Formula; Space group; Case; Functional; Remark; Result; measured
GeIn2Te4; I-4m2; -; PBEsol; -; DOS within ~0.2 eV of EF 0.548 states/eV per atom; -
HfFeAl5; P4/mmm, No. 123; -; LDA; doubtful: the average over energy may be far from the value at the Fermi level itself, and can even change the other way; DOS within ~0.2 eV of EF 0.385 states/eV per atom; -
CoNi2Ga; P4/mmm, No. 123; under biaxial strain of -3% in the (001) plane; r2SCAN; -; "DOS within ~0.2 eV of EF 0.546 states/eV per atom; avg. Fermi velocity vF 3.030 10⁵ m/s; spin polarisation in the vicinity of the Fermi level -58.01 %; max. atomic spin moment ms 1.745 μB; ΔE vs. the undeformed cell 14.22 meV per atom; mean in-plane stress σ∥ (positive = tensile) -7.411 GPa"; -
MoIr3; P63/mmc, No. 194; -; r2SCAN; doubtful; DOS within ~0.2 eV of EF 0.645 states/eV per atom; -
CoNi2Cd; P4/mmm, No. 123; -; MS-B86bl; -; "DOS within ~0.2 eV of EF 1.040 states/eV per atom; avg. Fermi velocity vF 2.600 10⁵ m/s; spin polarisation in the vicinity of the Fermi level -69.49 %; max. atomic spin moment ms 1.988 μB"; -
Ni5Co2Sn; I4/mmm; -; LDA; -; "DOS within ~0.2 eV of EF 1.077 states/eV per atom; spin polarisation in the vicinity of the Fermi level -51.82 %; max. atomic spin moment ms 1.579 μB"; -
TaW7; I4/mmm, No. 139; -; rev-vdW-DF2; -; DOS within ~0.2 eV of EF 0.385 states/eV per atom; -
A7 P; R-3m, No. 166; under biaxial strain of -3% in the (0001) plane; r2SCAN+rVV10; -; "DOS within ~0.2 eV of EF 0.176 states/eV per atom; avg. Fermi velocity vF 7.592 10⁵ m/s; ΔE vs. the undeformed cell 20.69 meV per atom; mean in-plane stress σ∥ (positive = tensile) -7.141 GPa"; -
Cu2MnGeS4; I-42m, No. 121; -; PBEsol; -; "DOS within ~0.2 eV of EF 0.119 states/eV per atom; spin polarisation in the vicinity of the Fermi level 14.21 %; max. atomic spin moment ms 3.948 μB"; Cu2MnGeS4 (Pmn21): ordered moment 4.3 μB (for Mn, neutron diffraction)
Mg2TiVIr2Zn2; P-4m2; -; SOGGA; -; DOS within ~0.2 eV of EF 0.711 states/eV per atom; -
InNi4Ga3; R-3m, No. 166; +3% uniaxial deformation along [11-20]; PBEsol; -; "DOS within ~0.2 eV of EF 0.432 states/eV per atom; ΔE vs. the undeformed cell 3.900 meV per atom; stress along the uniaxial loading direction (positive for tension) 3.435 GPa"; -
MoNi3Ag4; R3m; on the lattice of CoNi3Ag4; N12; -; "DOS within ~0.2 eV of EF 0.902 states/eV per atom; spin polarisation in the vicinity of the Fermi level -27.73 %; max. atomic spin moment ms 0.416 μB"; -